Sr3ScRhO6 in R-3c, at 600 K; r2SCAN; lattice thermal conductivity: 3.5 W/(m K); isotopically pure lattice thermal conductivity: 3.5 W/(m K); lattice thermal conductivity in 100 nm grains: 3.0 W/(m K); lattice thermal diffusivity: 1.2 mm²/s; isochoric heat capacity: 2.89 MJ/(m³ K); heat capacity weighted anharmonic linewidth percent of frequency: 3.2
Ca3NF3 in Pm-3m, no. 221; r2SCAN; static dielectric constant: 11
HfNBr in Pmmn, no. 59; r²SCAN+rVV10; volume: 21 Å³ per atom [measured: volume 21.12 Å³/atom (diffraction)]
SrNi2Fe(PO4)3 in Imma, no. 74; r²SCAN+U; mean phonon frequency (Sr): 121 cm-1; mean phonon frequency (Ni): 220 cm-1; mean phonon frequency (Fe): 260 cm-1; mean phonon frequency (P): 639 cm-1; mean phonon frequency (O): 519 cm-1